DFT results

Crystal, Symmetry, System, Functional, Remark, Result, experiment
BaSrCaFeS6, "F-43m, No. 216", -, r2SCAN meta-GGA, -, density 3.615 g/cm³; avg. NN distance rNN 2.543 Å; a 9.806 Å; average distance from the S site to its first coordination shell 2.264 Å, -
strontium calcium sulfide SrCaS2, "R-3m, No. 166", -, PBEsol+D3(BJ), -, lowest zone-center optical phonon frequency (negative if imaginary) 140.9 cm⁻¹, -
Ta5Pt, Cmmm, -, GGA-PBEsol, -, polycrystalline longitudinal sound velocity 4.341 km/s; polycrystalline shear wave velocity 2.127 km/s; Debye temperature derived from elastic moduli 276.3 K, -
Sr2Mg2SiGe, "P4mm, No. 99", -, r2SCAN meta-GGA, -, atomic volume 26 Å³/atom, -
intermetallic Mo2RuNi, "I4/mmm, No. 139", -, GGA-PBEsol, -, formation energy 0.0 eV atom⁻¹, -
strontium bismuth oxide SrBi2O6, "P-31m, No. 162", biaxially strained by +4.5% in the (10-10) plane, PET-MAD-S 1.6 (machine-learned potential), -, atomic volume 17 Å³/atom, unstrained SrBi2O6 (P-31m): volume = 15.77 Å³/atom (diffraction)
Mg2TiZn6, P6/mmm, -, r2SCAN meta-GGA, -, resistivity ρ at 300 K 30 μΩ-cm, -
nickel germanide NiGe, "Pmmn, No. 59", -, optB88-vdW, -, atomic volume 13 Å³/atom, NiGe (Pnma): volume = 13.40 Å³/atom (diffraction)
intermetallic CdNbPt2, "P4/mmm, No. 123", -, PET-OMAD-S (machine-learned potential), -, stiffness matrix element C44 73.97 GPa; νH 0.335; polycrystalline longitudinal sound velocity 4.029 km/s; polycrystalline shear wave velocity 2.006 km/s; Debye temperature derived from elastic moduli 263.8 K, -
Ag2SiS3, "Cc, No. 9", -, HISS, -, calculated electronic band gap 3.1 eV, -
scandium indium aluminum nitride ScInAlN3, "P3m1, No. 156", -, DFT-LDA, -, orientationally averaged effective hole mass (harmonic average) 0.698 m₀, -
intermetallic Au2AgSn, "Pm, No. 6", -, MACE-MPA-0 (machine-learned potential), doubtful, Hill shear modulus 11.62 GPa; Young's modulus E in the Hill approximation 33.08 GPa; νH 0.424; polycrystalline longitudinal sound velocity 2.657 km/s; polycrystalline shear wave velocity 0.966 km/s; Debye temperature derived from elastic moduli 119.0 K, -
cesium tantalum sulfide Cs3TaS4, "I-43m, No. 217", in the Tl3TaS4 lattice, r2SCAN meta-GGA, -, lowest zone-center optical phonon frequency (negative if imaginary) 46.55 cm⁻¹; average high-frequency dielectric constant 4.151; direction-averaged n(0) 2.037; optical anisotropy Δn (ne − no) 0.000, -
cadmium zinc selenide CdZnSe2, "P-4m2, No. 115", biaxially strained by -2% in the (001) plane, HSE06 hybrid DFT, -, calculated electronic band gap 1.8 eV, "unstrained CdZnSe2 (alloy, F-43m): band gap = 2.1 eV (experimental value quoted from Adachi's 2009 compilation)"
cesium potassium copper fluoride Cs2KCuF6, "Fm-3m, No. 225", biaxially strained by -2.4% in the (111) plane, HSE12, -, atomic volume 18 Å³/atom, -
HfSiO4, I41/amd, "+2% biaxial strain in the (110) plane, other dimensions held", HSE06 hybrid DFT, without LO-TO splitting, highest optical phonon frequency at Γ 973 cm⁻¹, "unstrained HfSiO4 (I41/amd): highest zone-centre phonon = 1022 cm⁻¹ (powder, Raman spectroscopy)"